Net moment: calculated and measured

### Li2NiMn3O8 (P4332)
| source | value | notes |
|---|---|---|
| DFT (r2SCAN) | 0.5 μB/atom | calculated |
| r²SCAN+U | 0.5 μB/atom | calculated |
| experiment | 0.4571 μB | saturation moment per atom, cation-ordered cubic spinel, powder, 2 K, VSM magnetization isotherm |

### MnNiCuSb (F-43m)
| source | value | notes |
|---|---|---|
| DFT (r2SCAN) | 1.097 μB/atom | calculated |
| experiment | 0.9625 μB | saturation moment per atom, LiMgPdSb-type cubic Heusler, powder, 5 K, SQUID VSM magnetisation |

### NaCl-type PuSb
| source | value | notes |
|---|---|---|
| hybrid DFT (HSE06) | 2.536 μB/atom | calculated |
| DFT (LDA) | 2.498 μB/atom | calculated |
| DFT (r2SCAN) | 2.507 μB/atom | calculated |
| experiment | 0.335 μB/atom | by magnetisation measurements |

### spinel CdCr2Se4
| source | value | notes |
|---|---|---|
| DFT (PBE) | 0.857 μB/atom | calculated |
| mBJ | 0.857 μB/atom | calculated |
| DFT (LDA) | 0.857 μB/atom | calculated |
| experiment | 0.86 μB | saturation moment per atom, spinel, 4.2 K |
| experiment | 0.849 μB | saturation moment per atom, spinel, single crystal, 4.2 K, flux grown |
| experiment | 0.8443 μB | saturation moment per atom, single crystal, 4.5 K, dc saturation magnetization at 60 kOe |